Simulation summary

trigonal Y3AlIn2N6 (space group P31m)
functional: PBE
remark: doubtful: it includes the strain energy of another functional's geometry
enthalpy of formation: -1.08 eV/atom

tetragonal FeCo3PtNi3 (space group P-4m2), ε_[001] = +0.8%, uniaxial
functional: PBE
DOS within ~0.2 eV of EF: 1.000 states/eV per atom
spin polarisation in the vicinity of the Fermi level: -62.72 %
largest atomic spin magnetic moment: 2.692 Bohr magnetons

monoclinic LuNbO4 (space group P2_1)
functional: r2SCAN
remark: doubtful
mh* (harmonic average over directions): 2.288 m_e

β-MoSi2
functional: PBEsol
a: 4.575 Å
c: 6.566 Å
ρ_calc: 6.368 g cm⁻³
⟨dNN⟩: 2.551 Å
experiment: a = 4.596, c = 6.55 Å (CrSi2 type, hexagonal, 300 K), density 6.29 g/cm³ (C40, hexagonal, X-ray)

PbGeAs2 (space group R3m)
functional: PBE
average volume per atom: 30.0 Å3/atom

Al4HfZrC5 (space group R3m), +2.4% biaxial strain in the (0001) plane
functional: PBEsol
DOS within ~0.4 eV of EF: 0.160 states/eV per atom
ΔE vs. the undeformed cell: 19.09 meV/atom
mean in-plane normal stress in the tension-positive convention: 10.39 GPa

monoclinic Co3Bi2S2 (space group C2/m)
functional: r2SCAN
magnetization M: 0.20 μ_B/atom

tetragonal Cu2AlGaS4 (space group I-4)
functional: PBEsol
average volume per atom: 18.4 Å3/atom

hexagonal LaCu2 (space group P6/mmm), external pressure of 4.5 GPa
functional: PBEsol
a: 4.225 Å
c: 3.610 Å
ρ_calc: 7.912 g cm⁻³
⟨dNN⟩: 2.638 Å
distance from copper to the closest atom in its first coordination shell: 2.440 Å
largest Cu–ligand distance in the first coordination shell: 2.440 Å
experiment: LaCu2 (P6/mmm) at ambient pressure: a = 4.346, c = 3.82 Å (300 K, powder X-ray diffraction)

NbAlN2 (space group P-3m1), +2.4% biaxial strain in the (0001) plane, other dimensions held
functional: MACE-MPA-0 (machine-learned potential)
remark: without LO-TO splitting
highest-frequency Γ mode without LO–TO splitting: 610 1/cm

cubic Lu2CdSe4 (space group Fd-3m)
functional: revPBE
calculated band gap: 0.66 eV

HfGeO4 (space group P2/c)
functional: PBEsol
remark: doubtful
mh* (harmonic average over directions): 1.691 m_e

rhombohedral ReSSe (space group R3m)
functional: PBE
DOS within ~0.2 eV of EF: 0.688 states/eV per atom
average band velocity magnitude at EF: 3.529 10⁵ m/s

cubic CaF2 (space group Fm-3m), ε_[110] = +1.5%, uniaxial
functional: PBE
ΔE vs. the undeformed cell: 0.882 meV/atom
uniaxial stress (+ tensile, − compressive): 1.306 GPa

monoclinic PdPt3Ge2Si2 (space group Pm), biaxial ε∥ = -2.4%, (001) plane
functional: PBE
average volume per atom: 15.7 Å3/atom

YGa2 (space group P6/mmm)
functional: WC
DOS at the Fermi level: 0.410 states/eV per atom
average band velocity magnitude at EF: 6.561 10⁵ m/s